Calculated properties

As measured, bulk GeS (Pnma) has a smallest direct gap of 1.6 eV (single crystal, room-temperature absorption). An ultrathin sheet of alpha-GeS (1L) was studied in hybrid DFT (HSE06), where its computed lowest direct band-gap energy E_dir equals 2.642 eV. Within GLLB-SC, an ultrathin sheet of SnPtS₄ (C2/m) (1L) is found to have a computed lowest direct band-gap energy E_dir of 2.548 eV. A (110)-oriented slab of GaSb (around 9 Å in thickness) was studied in PBEsol+D3, where its computed lowest direct band-gap energy E_dir equals 1.053 eV. Experiment gives bulk GeO2 (hexagonal, quartz type, P3121) a band gap of 6.6 eV. Within PBE0@PBE, the (0001) surface of alpha-quartz GeO₂ (P3₂21) (7.6 Å thick film) is found to have a computed lowest direct band-gap energy E_dir of 5.463 eV. Within hybrid DFT (HSE06), a sheet of PbCdTe2 (P63mc) (1 layer) is found to have a computed lowest direct band-gap energy E_dir of 0.342 eV. Experiment gives BN (hexagonal (layered), P63/mmc) a smallest direct gap of 6.42 eV (film, 300 K, photocurrent excitation spectroscopy). An ultrathin sheet of BN (Fmm2) (1L) was studied in LAK, where its computed lowest direct band-gap energy E_dir equals 5.489 eV. When bulk CuAlTe2 (I-42d) is measured, the band gap is 2.06 eV. The (1 1 0) surface of CuAlTe₂ (I-42d) (6.4 Å thick film) was studied in DFT-PBEsol (remark: doubtful: the gap is so narrow that the bands may be crossed or inverted), where its computed lowest direct band-gap energy E_dir equals 0.283 eV. InGaAlP₃ (C222₁) was studied in HSE06@PBE, where its computed lowest direct band-gap energy E_dir equals 2.239 eV. As measured, Al0.5In0.5N (alloy, wurtzite, P63mc) has an optical gap of 2.56 eV (film, sputtered on sapphire, degenerate n-type 10^20-10^21 cm-3, Burstein-Moss shifted). Within RPBE, InAlN₂ (Pmc2₁) is found to have a computed lowest direct band-gap energy E_dir of 1.439 eV. A sheet of Ge2SeTe (P21/m) (2 layers) was studied in vdW-DF-cx (remark: doubtful: the cells may differ in a second way, such as a distortion that only some of them made, so their differences needn't come from the stated change), where its computed lowest direct band-gap energy E_dir equals 0.479 eV. Within HSE06@PBE, the (0 1 0) surface of AlBN₂ (Cm) (4.1 Å thick film) is found to have a computed lowest direct band-gap energy E_dir of 2.728 eV. A (110)-oriented slab of SnO₂ (around 7 Å in thickness) was studied in HSEsol, where its computed lowest direct band-gap energy E_dir equals 2.966 eV.